Comparing methods with experiment: resistivity at 300 K

### cubic perovskite SrCrO3 (Pm-3m)
| source | value | notes |
|---|---|---|
| DFT (PBEsol) | 32 μΩ cm | calculated |
| measured | 400 μΩ cm | cubic perovskite, 298 K, printed as conductivity |

### FeB-type ZrGe
| source | value | notes |
|---|---|---|
| r2SCAN meta-GGA | 26.82 μΩ cm | calculated |
| phonons alone in r²SCAN, at 300 K | 26.78 μΩ cm | calculated |
| DFT (PBEsol) | 24.01 μΩ cm | calculated |
| measured | 61.8 μΩ cm | 298 K |

### NbSiAs (P4/nmm)
| source | value | notes |
|---|---|---|
| r2SCAN meta-GGA | 41 μΩ cm | calculated |
| DFT (PBEsol) | 38.6 μΩ cm | calculated |
| measured | 410 μΩ cm | 300 K |

### hexagonal PdTe
| source | value | notes |
|---|---|---|
| PBEsol + spin-orbit coupling | 27 μΩ cm | calculated |
| DFT (PBEsol) | 21.67 μΩ cm | calculated |
| the Boltzmann equation for a metal (on r²SCAN's electron-phonon coupling, with PBEsol's spin-orbit correction) | 34.49 μΩ cm | calculated |
| r2SCAN meta-GGA | 27.52 μΩ cm | calculated |
| measured | 61.7 μΩ cm | NiAs-type hexagonal, single crystal, 300 K, four-probe resistivity |